Simulation summary

DFT-PBEsol gives HfGeN2 in P-6m2 a volume of 12.3 A^3/atom. PBE0@PBE gives NaTaN2 in R-3m a calculated Eg^dir of 3.735 eV. DFT-PBEsol predicts that TaWGe4 in P4/mmm has a (ρλ)_ab of 15.34 10⁻¹⁶ Ω m², a (ρλ)_c of 39.05 10⁻¹⁶ Ω m², a polycrystalline Poisson's ratio ν (Hill average) of 0.190, an aggregate compressional wave velocity VP of 5.553 km s⁻¹, a polycrystalline shear wave velocity of 3.436 km s⁻¹ and a Debye temperature ΘD from the average sound velocity of 453.9 K. PET-OMat-S (machine-learned potential) gives NaN3 in R-3m (started as R-3m) a lowest zone-centre optic mode frequency (negative when imaginary) of 120.3 cm⁻¹. vdW-DF-C09 predicts that O3-NaScO2 in R-3m has a calculated band gap of 4.04 eV. DFT-r2SCAN gives TiTaMoAl in P4mm a volume of 16.4 A^3/atom. DFT-PBEsol predicts that Li2PtGa in F-43m has a volume of 13.4 A^3/atom. In the lab, Li2PtGa (F-43m) shows a volume of 13.97 Å³/atom (diffraction). DFT-PBEsol predicts that Al4AsSb3 in P-4m2 has a bulk elastic modulus of 58 GPa.